DFT results

[r²SCAN] MgZn₇S₅Se₃ [Cm], As incorporated on the S sublattice (site 3 of 5), 1-in-10 replacement: lattice constant a = 26.65 Å, lattice constant b = 3.923 Å, lattice constant c = 6.730 Å, mean distance from the doped site to its 4 nearest neighbours = 2.412 Å, change in volume per atom = 0.811 %
[r²SCAN] Ruddlesden-Popper Sr₂TiO₄ [I4/mmm], K incorporated on the Sr sublattice, 1-in-10 replacement: lattice constant a = 3.897 Å, lattice constant c = 12.62 Å, mean distance from the doped site to its 9 nearest neighbours = 2.781 Å, change in volume per atom = 0.664 %
[r2SCAN+D3(BJ)] 2H-NbS₂: lattice constant a = 3.332 Å, lattice constant c = 11.95 Å [observed: a = 3.31, c = 11.89 Å (2H)]
[r²SCAN] Hg2Zn2SeTe3 [P-4m2], Sb substituting for Zn, 1 in 8: lattice constant a = 4.480 Å, lattice constant c = 12.36 Å, mean distance from the doped site to its 4 nearest neighbours = 2.889 Å, change in volume per atom = 2.493 %
[r²SCAN] C49 TiSi₂: lattice constant a = 3.529 Å, lattice constant b = 13.51 Å, lattice constant c = 3.565 Å [observed: TiSi2 (Cmcm): a = 3.55, b = 13.49, c = 3.55 Å (film, X-ray diffraction, on the paper's own axes)]
[r²SCAN] Co₃PdNi₂ [P4/mmm]: lattice constant a = 2.512 Å, lattice constant c = 10.94 Å, density = 9.630 g/cm³, mean distance to the nearest neighbour = 2.496 Å, shortest distance between two atoms = 2.492 Å
[PBEsol] BaFe₂C₂ [I4/mmm]: lattice constant a = 3.487 Å, lattice constant c = 11.07 Å
[r²SCAN] Ag₃CuZn₁₂ [P4/mmm]: lattice constant a = 3.873 Å, lattice constant c = 15.35 Å